At the DFT-r2SCAN level, InBiTl$_2$S$_4$ (R-3m) shows a static ε$_r$ of 58.7. At the DFT-HSE06 level, PtSiS (P2$_1$3) (temperature: 300) shows a lattice part of the thermal conductivity parallel to c at 300 K (Boltzmann transport theory, HSE06 hybrid DFT) of 47.19 W/m-K. According to r2SCAN, quasi-harmonic to first order, ZrHfBa$_2$O$_6$ (Fm-3m) has an average linear CTE at 300 K (r2SCAN) of 5.9 ppm/K, a r2SCAN average linear TEC in the range 300–1000 K of 6.8 ppm/K, a mode-averaged Grüneisen parameter at 300 K calculated with the r²SCAN functional of 1.25 and a r2SCAN thermal pressure coefficient at 300 K of 2.93 MPa/K. According to DFT-PBEsol, FeSb$_2$ (210) (Pnnm) (without spin polarization) has an electron work function of 4.51 eV. According to DFT-r2SCAN, Sn$_5$AuAg$_2$P$_6$ (I-42m) has a crystallographic density D$_x$ of 6.12 g/cm³, a signed distance to the hull of all other phases (positive above) of 32 meV atom⁻¹ and an atomisation energy per atom of 3.31 eV/atom. According to r2SCAN+rVV10, CuGeAsTe (P21/c) has a G of 12 GPa and a modulus of elasticity of 32 GPa. According to r2SCAN+rVV10, zinc blende CdTe (F-43m) has a crystallographic density D$_x$ of 5.75 g/cm³, a signed distance to the hull of all other phases (positive above) of -287 meV atom⁻¹ and an atomisation energy per atom of 2.43 eV/atom. As measured, CdTe (F-43m) has a density of 5.86 g/cm³ (cubic) and a cohesive energy of 97 kcal/mol. At the DFT-HSE06 level, IrRhTiHfLi$_2$GeSi (R3m) shows a calculated minimum direct band gap of 2.07 eV. According to r2SCANh, TiTa2O4N2 (P-1) has a volume per atom of 10.3 Å³/atom. According to the free ion's multiplets, NdNbO4 (I41/amd) has an effective magnetic moment of the free f ion at 300 K of 3.7 μB. At the r2SCAN+U level, CuPbTlGeO$_4$ (P2$_1$/c) shows a volume per atom of 18.4 Å³/atom. At the r2SCAN+rVV10 level, N$_2$H$_8$K$_{10}$NaZn$_6$RhF$_{28}$ (P1) shows a compression modulus of 58 GPa. According to DFT-r2SCAN, Dy3Cu3Sb4 (I-43d) has a volume per atom of 21.7 Å³/atom. According to DFT-r2SCAN, HgBa$_2$F$_6$ (P2$_1$/c) has a crystallographic density D$_x$ of 5.77 g/cm³, a signed distance to the hull of all other phases (positive above) of 23 meV atom⁻¹ and an atomisation energy per atom of 4.39 eV/atom. At the r2SCAN+rVV10 level, the (110) surface of NO2F (Cc) shows a specific surface energy of 0.14 J/m^2. At the r2SCAN+U level, CoMoO3(SeO3)·H2O (P-1, #2) shows a volume per atom of 11.3 Å³/atom. Experimentally, CoMoO3(SeO3)·H2O (P-1) has a volume of 11.26 Å³/atom (293 K, diffraction). At the PBE0 level, HfSrO$_3$ (P4mm) shows an E$_{form}$ of -3.44 eV/atom. Experimentally, HfSrO3 (Pnma) has a formation enthalpy of -1784 kJ/mol (298 K, Kubaschewski's thermochemical tables). At the DFT-r2SCAN level, CaNa$_3$Si$_8$ (P-3m1) shows an E$_{form}$ of -0.06 eV/atom. According to DFT-r2SCAN, Bi$_6$SeO$_{12}$ (R-3) has a maximum directional lattice thermal conductivity at 300 K from the Boltzmann transport equation with r2SCAN of 2.31 W/m-K. At the DFT-r2SCAN level, Sn$_3$Pb$_2$Ba$_8$Sb$_3$O$_{24}$ (Pm-3m) shows a compression modulus of 136 GPa. At the DFT-r2SCAN level, BiSn$_5$Ir$_6$ (21-30) (P-62m) shows a specific surface energy of 1.38 J/m^2. At the DFT-r2SCAN level, TlNaSe (P3m1) shows a clamped-ion permittivity ε$_∞$ computed with the r2SCAN functional of 6.50. According to r2SCAN+rVV10, PdPtP4 (P21/c) has a crystallographic density D$_x$ of 7.55 g/cm³, a signed distance to the hull of all other phases (positive above) of 23 meV atom⁻¹ and an atomisation energy per atom of 4.75 eV/atom. At the DFT-r2SCAN level, CrCo20Sn2B6 (Fm-3m) shows a net magnetic moment μ of 0.66 μB per atom. At the DFT-r2SCAN level, Hf$_4$N (Pm-3m) shows a G of 86 GPa and a modulus of elasticity of 218 GPa. According to DFT-HSE06, TaLaCa$_2$O$_6$ (P-1) has a calculated minimum direct band gap of 5.80 eV. According to r2SCAN+rVV10, from the Fermi surface, InCd (R-3m) has an average Drude plasma frequency of 9.07 eV. At the r2SCAN+rVV10 level, Li$_2$Sn(OH)$_6$·2H$_2$O (P2$_1$/c) shows an E$_{form}$ of -1.40 eV/atom. According to r2SCAN+rVV10, TiSeO$_4$ (Pna2$_1$) has an E$_{form}$ of -1.85 eV/atom. According to r2SCAN+U, Mo$_2$Rh$_3$PdO$_{12}$ (Cmm2) has a net magnetic moment μ of 0.06 μB per atom. According to DFT-HSE06, delafossite InCuO$_2$ (temperature: 300, grain: 50) has a lattice part of the thermal conductivity parallel to c at 300 K (Boltzmann transport theory, HSE06 hybrid DFT) of 42.06 W/m-K and a ratio of polycrystalline to single-crystal lattice thermal conductivity for 50 nm grains at 300 K in HSE06 of 32 %. At the Boltzmann equation in PET-MAD, on a structure that the potential relaxed and DFT didn't level, WAl$_6$Ba$_4$O$_{16}$ (I-4m2) (temperature: 300) shows an off-diagonal share of the lattice thermal conductivity at 300 K in an MLIP-based BTE calculation of 25.91 %, a relative contribution of four-phonon processes to the scattering of heat-carrying modes at 300 K, from the Boltzmann transport equation with a machine-learned potential of 8.3 %, a phonon mean free path at 50% cumulative lattice thermal conductivity at 300 K (BTE, machine-learning potential) of 3.3 nm, a lattice contribution to the a-axis thermal conductivity at 300 K (MLFF + BTE) of 1.98 W/m-K, a MLIP-based phonon thermal conductivity in the b direction at 300 K from Boltzmann transport theory of 1.98 W/m-K and a c-axis phonon thermal conductivity κ$_{ph}$ at T = 300 K (Boltzmann transport equation, MLFF) of 1.90 W/m-K.